crystal, symmetry, theory, result, measured
orthorhombic titanium iron germanide TiFe6Ge6, "Immm, #71", DFT-r2SCAN, density 7.674 g/cm³; mean distance to the nearest neighbour 2.508 Å; lattice constant a 5.025 Å; lattice constant b 8.093 Å; lattice constant c 8.713 Å; mean distance from the Ti site to its 20 nearest neighbours 3.072 Å, -
rhombohedral CdSiN2, "R-3m, #166", optPBE-vdW, volume 16.1 Å³/atom, -
tetragonal Na5CoSeO2, "P4/mmm, #123", MACE-MPA-0 (machine-learned potential), volume 19.9 Å³/atom, -
monoclinic Zn2Ge3O8, "C2/m, #12", MACE-MPA-0 (machine-learned potential), volume 10.9 Å³/atom, Zn2Ge3O8 (P4332): volume = 10.65 Å³/atom (diffraction)
MgCo2BiO6, R3, DFT (LDA), density of states within about 0.2 eV of the Fermi level 0.417 states/eV per atom, -
orthorhombic MgHgSeTe, "Pmm2, #25", PET-MAD-S 1.6 (machine-learned potential), formation energy -0.73 eV/atom, -
trigonal molybdenum chromium aluminum carbide Mo3CrAl2C2, "P3m1, #156", DFT-PBEsol, volume 12.5 Å³/atom, -
hexagonal La6CuAuAl6Si4, "P-62m, #189", optPBE-vdW, density of states within about 0.4 eV of the Fermi level 0.476 states/eV per atom, -